crystal & space group & system & functional & remark & result & measured \\
\hline
trigonal S6Sn3Te2Ti & P3m1 & - & r2SCAN+D3(BJ) & - & lowest zone-centre optic mode frequency (negative when imaginary) 16.03 cm-1 & - \\
CrB-type GeY & - & +1.6% biaxial strain in (001), no Poisson relaxation & DFT-LDA & - & density of states within about 0.2 eV of the Fermi energy 0.486 states/eV per atom; ⟨v_F⟩ 4.638 10⁵ m/s; total energy per atom referenced to zero strain 6.941 meV/atom; average in-plane stress (tensile positive) 3.403 GPa & - \\
tetragonal Co2CuHf & P4/mmm & - & r2SCAN meta-GGA & - & cell volume per atom 12.8 Å3/atom & - \\
Na3LiSr2O4 & Cm & +2% biaxial strain in the (100) plane & r2SCAN meta-GGA & - & lowest zone-centre optic mode frequency (negative when imaginary) 90.56 cm-1; mean high-frequency relative permittivity 3.116; long-wavelength index of refraction (isotropic average) 1.765 & - \\
Cu2ZnSiSTe3 & Cm & - & LAK & - & hole effective mass (harmonic mean over directions) 0.322 m₀ & - \\
monoclinic CuSSb & C2/m & 3 GPa & PET-OMAD-S (machine-learned potential) & - & lowest zone-centre optic mode frequency (negative when imaginary) 46.71 cm-1 & - \\
trigonal ordered Sn0.8Si0.2S0.8Se1.2 & P3m1 & - & r2SCAN+D3(BJ) & - & cell volume per atom 24.0 Å3/atom & - \\
hexagonal CuLuO2 & P63/mmc & - & optB88-vdW & - & second-order elastic constant C33 289.0 GPa; second-order elastic constant C44 9.84 GPa; VRH Poisson's ratio 0.379 & - \\
hexagonal BPd2 & P63/mmc & - & GGA-PBEsol & - & lowest zone-centre optic mode frequency (negative when imaginary) 45.53 cm-1 & - \\
tetragonal NbRuTaV & P4mm & - & MACE-MPA-0 (machine-learned potential) & - & G_VRH 69.90 GPa; VRH-averaged elastic modulus E 190.2 GPa; second-order elastic constant C11 358.2 GPa; second-order elastic constant C12 177.6 GPa; second-order elastic constant C13 152.4 GPa; second-order elastic constant C33 364.1 GPa & - \\
baddeleyite-type NNbO & P21/c & - & MACE-MPA-0 (machine-learned potential) & - & heat of formation -1.77 eV per atom & - \\
rhombohedral S2W & - & biaxial ε_∥ = +4.5%, (0001) plane & rev-vdW-DF2 & - & cell volume per atom 19.1 Å3/atom & unstrained S2W (R3m): volume 17.74 Å³/atom (diffraction) \\
Sr2PtCo3 & R-3m & - & GGA-PBEsol & - & lowest zone-centre optic mode frequency (negative when imaginary) 59.12 cm-1 & - \\
tetragonal Ba3Lu2O7 & I4/mmm & biaxial ε_∥ = +1%, (110) plane & GGA-PBEsol & - & cell volume per atom 16.5 Å3/atom & - \\
AgIn2 & R-3m & - & GGA-PBEsol & without LO-TO splitting & ω_max(Γ) 120 cm-1 & - \\
rhombohedral InLaPd2 & R-3m & - & r2SCAN meta-GGA & without LO-TO splitting & ω_max(Γ) 170 cm-1 & - \\
triclinic AuIn2O6Sc & P-1 & - & r2SCAN meta-GGA & - & lowest zone-centre optic mode frequency (negative when imaginary) 101.5 cm-1; mean high-frequency relative permittivity 5.363; long-wavelength index of refraction (isotropic average) 2.316 & - \\
tetragonal FSTb & P4/nmm & - & GGA-PBEsol & - & cell volume per atom 16.0 Å3/atom & volume 16.55 Å³/atom (diffraction) \\
monoclinic Cl2HgMn & C2/m & biaxial ε_∥ = +0.8%, (010) plane & GGA-PBEsol & - & cell volume per atom 25.9 Å3/atom & - \\
tetragonal Ge3PtSr & I4mm & +1.2% [001] uniaxial strain & WC & - & density of states within about 0.2 eV of the Fermi energy 0.328 states/eV per atom; total energy per atom referenced to zero strain 0.791 meV/atom; applied uniaxial stress (σ > 0 for tension) 1.045 GPa & - \\
hexagonal InZr3 & P63/mmc & - & rSCAN & - & density of states within about 0.2 eV of the Fermi energy 0.901 states/eV per atom & - \\
cubic AgFr2I6Mo & Fm-3m & - & r2SCAN meta-GGA & - & total magnetic moment per atom 0.30 Bohr magnetons per atom & - \\
monoclinic ordered ZnGaSnSb2.5As0.5 & C2 & - & HSE06 hybrid DFT & doubtful & calculated smallest direct gap 0.229 eV & - \\
orthorhombic AlCuMg2 & Amm2 & - & vdW-DF3-opt2 & - & heat of formation -0.06 eV per atom & - \\
Ba2ZnAl & P4/mmm & - & HSE06 hybrid DFT & - & second-order elastic constant C13 14.58 GPa; second-order elastic constant C33 37.53 GPa; second-order elastic constant C44 21.35 GPa; VRH Poisson's ratio 0.202; polycrystalline longitudinal elastic wave velocity v_l 3.212 km/s; speed of sound (shear waves, polycrystal) 1.964 km/s & - \\
monoclinic CoRhTa & C2/m & biaxial ε_∥ = -1.5%, (001) plane & BEEF-vdW & - & density of states within about 0.2 eV of the Fermi energy 0.776 states/eV per atom; total energy per atom referenced to zero strain 8.534 meV/atom; average in-plane stress (tensile positive) -6.393 GPa & - \\
hexagonal AgLiLu & P-62m & - & r2SCAN+SOC & - & density of states within about 0.4 eV of the Fermi energy 0.683 states/eV per atom & - \\
Y3Co2Ni & P4/mmm & - & PBEsol+SOC & - & density of states within about 0.4 eV of the Fermi energy 0.694 states/eV per atom; maximum site-projected spin moment 0.823 μ_B; highest atom-resolved orbital moment m_L in absolute value 0.054 μ_B & - \\
tetragonal AgInMn2Te4 & I-42m & biaxial ε_∥ = +0.75%, (001) plane & r2SCAN meta-GGA & without LO-TO splitting & ω_max(Γ) 187 cm-1 & - \\
cubic InNiRuSc & F-43m & - & HSE06 hybrid DFT & - & incompressibility 151 GPa & - \\
monoclinic As2F2H4Sn & C2/m & - & vdW-DF3-opt2 & doubtful: it includes the strain energy of another functional's geometry & heat of formation -0.56 eV per atom & - \\
tetragonal HfPdTi & P4/nmm & same cell size and shape as HfTiCu & optB88-vdW & - & density of states within about 0.2 eV of the Fermi energy 0.857 states/eV per atom & - \\